Computed values

| Formula | Symmetry | Theory | Result | lab value |
|---|---|---|---|---|
| Zr2TiIr3 | Imma | r²SCAN | electronic density of states at the Fermi level N(E_F) 0.43 per eV per atom | - |
| BBr3 | P6_3/m, No. 176 | r2SCAN+rVV10 | average volume per atom 29.7 A^3/atom | volume = 30.65 Å³/atom (diffraction) |